Computed values

GGA-PBEsol predicts that wurtzite AlAs has an average volume per atom of 22.9 Å^3/atom. Experimentally, AlAs (F-43m) has a volume of 22.67 Å³/atom (diffraction).

GGA-PBEsol predicts that TiSiC$_2$ [No. 8] has an average volume per atom of 11.6 Å^3/atom.

SOGGA11 predicts that CdHgSe$_2$ [No. 156] has an average volume per atom of 32.2 Å^3/atom.

r²SCAN predicts that wurtz-stannite CdCu$_2$SiS$_4$ has an average volume per atom of 19.1 Å^3/atom. As measured, it has a volume of 19.24 Å³/atom (diffraction).

r2SCAN+SOC gives ZrPt$_8$ [No. 139] an average volume per atom of 15.7 Å^3/atom.

MACE-MPA-0+D3(BJ) (machine-learned potential) gives Sn$_2$O$_3$ [No. 12] (-1% biaxial strain in the (001) plane) an average volume per atom of 14.8 Å^3/atom.

HISS predicts that VW2MoSi8 [Cmmm] has an average volume per atom of 12.9 Å^3/atom.

vdW-DF3-opt2 predicts that CuSe [No. 12] has an average volume per atom of 17.6 Å^3/atom. When CuSe (P63/mmc) is measured, the volume is 19.31 Å³/atom (diffraction).